Simulation summary

formula; space group; system; expt.; method; remark; ΔE_f [eV/atom]
monoclinic CdO6Sn5; Cm; -; -; MACE-MPA-0 (machine-learned potential); -; -1.4
orthorhombic HfN4Ti2Zr; Cmme; -; -; r2SCAN meta-GGA; -; -1.9
SiZr5N6; C2/m; -; -; PET-MAD-S 1.6 (machine-learned potential); -; -1.6
monoclinic HfO8Sn2Zr; P2; -; -; MACE-MPA-0 (machine-learned potential); -; -2.7
tetragonal AuCu2NiSn2; I4mm; -; -; PET-OMat-S (machine-learned potential); -; -0.1
tetragonal CrN2Ti; P4/mmm; -; -; GGA-PBE; -; -1.1
tetragonal KLaNb2Se6; P4/mmm; -; -; GGA-PBE; -; -1.0
Na3AgH4O4; Cm; -; -; RPBE; doubtful: it includes the strain energy of another functional's geometry; -1.0
orthorhombic potassium niobate; Amm2; starting from the Amm2 structure; formation enthalpy -1336 kJ/mol (orthorhombic perovskite, powder, 298 K, oxide melt solution calorimetry with thermochemical cycle); WC; doubtful: it includes the strain energy of another functional's geometry; -2.6
rock-salt YP; Fm-3m; -; formation enthalpy -1.6 eV/atom (NaCl type); GGA-PBEsol; -; -1.7
hexagonal barium hafnium sulfide; P63/mmc; -; -; GGA-PBE; -; -1.8
monoclinic GeIn4O8; C2/m; -; -; MACE-MPA-0 (machine-learned potential); -; -1.7